Within r2SCAN+U, tetragonal chromium technetium fluoride (CrTcF6) (I4/mmm) is found to have a largest atomic moment of 3.08 μB, a magnetisation of 0.00 T and a lead of parallel spins over the best other order of -26 meV per magnetic atom.

In experiments on CsFeO2 (Pbca), the ordered moment is 3.9 μB (for Fe, neutron powder diffraction). CsFeO2 (I-42d) was studied in r2SCAN+U+rVV10, where its largest atomic moment equals 3.66 μB, its magnetisation equals 0.00 T and its lead of parallel spins over the best other order equals -348 meV per magnetic atom.

Mn4FeIr (Cmmm) was studied in DFT (r2SCAN), where its largest atomic moment equals 3.70 μB, its magnetisation equals 0.00 T, its size of the spin polarisation at Fermi level equals 0.0 % and its lead of parallel spins over the best other order equals -309 meV per magnetic atom.

Within DFT-PBE, tetragonal manganese nickel germanide (MnNiGe) (P4/nmm) is found to have a largest atomic moment of 2.90 μB, a magnetisation of 0.88 T, a size of the spin polarisation at Fermi level of 41 % and a lead of parallel spins over the best other order of 96 meV per magnetic atom.